Calculated properties

| formula | symmetry | functional | result | expt. |
|---|---|---|---|---|
| Be2MgN2 | P-3m1 | HSE06 | computed Eg (direct) 6.56 eV | - |
| perovskite BaZrS3 | Pnma | HSE06 | computed Eg (direct) 1.80 eV | band gap 1.83 eV (distorted perovskite, powder, diffuse reflectance and transmittance) |
| half-Heusler HfIrSb | F-43m | HSE06 | computed Eg (direct) 1.76 eV | - |
| InTcO4(TeO3) | P-3 | HSE06+D3 | computed Eg (direct) 3.40 eV; volumetric mass density 4.63 g/cm^3; energy above the lowest-energy combination of other phases 76 meV atom⁻¹ | - |